First-principles data

Q: What does TM give for HfZr2S3Te3 (Cm, monoclinic) (at 1.5 GPa)?
A: The N(E) within ~0.2 eV of E_F is 0.170 states/eV per atom.

Task: estimate the GGA-PBEsol result for NbMo5 (Cmmm, orthorhombic).
Answer: N(E) within ~0.2 eV of E_F 0.541 states/eV per atom, polycrystalline shear modulus in the Voigt-Reuss-Hill approximation 114.6 GPa, Hill Young's modulus E_H 300.2 GPa, VRH Poisson's ratio 0.310, polycrystalline longitudinal sound velocity 6.406 km/s and v_t (polycrystal) 3.364 km/s

Q: What does HSE give for TaO2 (P2_1/c, monoclinic)?
A: The cell volume per atom is 11.7 Å^3/atom.
In the lab, TaO2 (I41/a) shows a volume of 11.31 Å³/atom (diffraction).

Task: estimate the PET-MAD-S 1.6 (machine-learned potential) result for LaZnGa (P63mc).
Answer: elastic stiffness c44 32.11 GPa, VRH Poisson's ratio 0.305, polycrystalline longitudinal sound velocity 3.804 km/s, v_t (polycrystal) 2.015 km/s and Debye temperature from elastic wave velocities 234.8 K

Task: estimate the GGA-PBEsol result for TiSi4C4Sn (Cm, monoclinic).
Answer: N(E) within ~0.2 eV of E_F 0.318 states/eV per atom

Task: estimate the r²SCAN+rVV10 result for Mn3Sn (Pm-3m, cubic) (remark: not the ground state).
Answer: cell volume per atom 16.4 Å^3/atom
In experiments on Mn3Sn (P63/mmc), the volume is 15.77 Å³/atom (diffraction).

Task: estimate the r²SCAN result for ordered Cd0.5Hg0.5S0.5Te0.5 (P3m1, trigonal) (+0.5% biaxial strain in the (11-20) plane).
Answer: cell volume per atom 30.5 Å^3/atom

Q: What does r²SCAN give for Rb2CuMnCl6 (P-3m1, trigonal)?
A: The maximum local spin moment is 4.366 μ_B.

Q: What does PET-OMat-S (machine-learned potential) give for Ga3B2Sb5 (I-4m2, tetragonal)?
A: The ΔH_f is 0.19 eV atom⁻¹.

Task: estimate the GGA-PBEsol result for PbTi4O9 (C2, monoclinic) (remark: without LO-TO splitting).
Answer: highest Γ-point phonon frequency 842 cm⁻¹

Task: estimate the TASK result for Li2AgAsSeS3 (Cm, monoclinic) (+2.4% biaxial strain in the (100) plane).
Answer: calculated lowest direct bandgap 2.390 eV

Q: What does r²SCAN+D3(BJ) give for CO2-III (at 4 GPa) (remark: doubtful: two programs disagree under rVV10)?
A: The directional harmonic mean hole mass ⟨1/m_h*⟩⁻¹ is 2.179 m_e.

Task: estimate the r²SCAN-L result for ZnSe (P6_3/mmc, hexagonal).
Answer: N(E) within ~0.2 eV of E_F 0.115 states/eV per atom and E − E_rocksalt 14.92 meV atom⁻¹

Q: What does HSE give for LaOs2Hg2C (P4/mmm, tetragonal) (on the lattice of LaOs2Zn2C)?
A: The calculated band gap is 0.00 eV.

Q: What does r²SCAN give for Pb2YNbO6 (C2/m) (+1.6% biaxial strain in the (001) plane)?
A: The cell volume per atom is 14.6 Å^3/atom.

Task: estimate the GGA-PBEsol result for ordered ScTe0.5Se0.5 (P4/mmm, tetragonal).
Answer: Debye temperature from elastic wave velocities 295.6 K

Q: What does MS0 give for IrIn4 (Im-3m, cubic)?
A: The N(E) within ~0.2 eV of E_F is 0.784 states/eV per atom.

Task: estimate the PET-OMat-S (machine-learned potential) result for CrAg3Te4 (Imm2, orthorhombic).
Answer: ΔH_f -0.03 eV atom⁻¹

Q: What does r²SCAN give for Nb4VB6 (Cmmm)?
A: The cell volume per atom is 10.5 Å^3/atom.

Q: What does mBEEF give for Ni12AlSi3 (P4/mmm)?
A: The N(E) within ~0.4 eV of E_F is 0.682 states/eV per atom.

Task: estimate the CHGNet 0.3.0 (machine-learned potential) result for B2 VRu (Pm-3m, cubic) (+1.2% uniaxial strain along [111]).
Answer: cell volume per atom 13.7 Å^3/atom
When unstrained VRu (Pm-3m) is measured, the volume is 13.50 Å³/atom (diffraction).

Task: estimate the r²SCAN result for Ti5Al6 (Cmmm).
Answer: ΔH_f -0.40 eV atom⁻¹

Q: What does SevenNet-l3i5 (machine-learned potential) give for Ru2CuAl3 (P4/mmm)?
A: The cell volume per atom is 13.5 Å^3/atom.

Task: estimate the LDA result for In2Ga5Bi7 (R3m, rhombohedral) (remark: doubtful: it includes the strain energy of another functional's geometry).
Answer: ΔH_f 0.07 eV atom⁻¹

Task: estimate the PBEsol+DMFT result for LuNiF5 (C2/c, monoclinic).
Answer: maximum PM-phase persistent d-shell moment 1.929 μ_B and largest unscreened (instantaneous) d-shell local moment 1.947 μ_B

Q: What does HSE06@PBE give for ordered Mg0.25Cd0.25Zn0.5O (Pm, monoclinic) (+2% biaxial strain in the (010) plane)?
A: The calculated band gap is 2.31 eV.

Task: estimate the GGA-PBEsol result for CoIn (Pm-3m, cubic).
Answer: elastic stiffness c12 133.3 GPa, elastic stiffness c44 92.63 GPa, maximum local spin moment 0.354 μ_B, VRH Poisson's ratio 0.336, polycrystalline longitudinal sound velocity 4.753 km/s and v_t (polycrystal) 2.363 km/s

Q: What does GGA-PBEsol give for Sc2Pt2Ge3 (Cmcm, orthorhombic)?
A: The cell volume per atom is 17.4 Å^3/atom.

Q: What does optB88-vdW give for BeCu2F4 (I-42m, tetragonal) (remark: doubtful)?
A: The directional harmonic mean hole mass ⟨1/m_h*⟩⁻¹ is 5.378 m_e.

Q: What does GGA-PBEsol give for FeAg2ZnO4 (P2/m, monoclinic) (spins up-up-down)?
A: The net magnetic moment μ is 0.08 μ_B/atom.

Task: estimate the WC result for Ti3AuIn2 (P4/mmm, tetragonal) (-1.5% biaxial strain in the (001) plane).
Answer: N(E) within ~0.2 eV of E_F 0.982 states/eV per atom

Task: estimate the OFR2 result for CrRh (Pmma, orthorhombic) (+1.8% shear strain between [010] and [001]).
Answer: N(E) within ~0.2 eV of E_F 1.023 states/eV per atom, average v_F 3.465 10⁵ m/s, elastic strain energy 1.479 meV atom⁻¹ and shear component of the stress tensor 2.099 GPa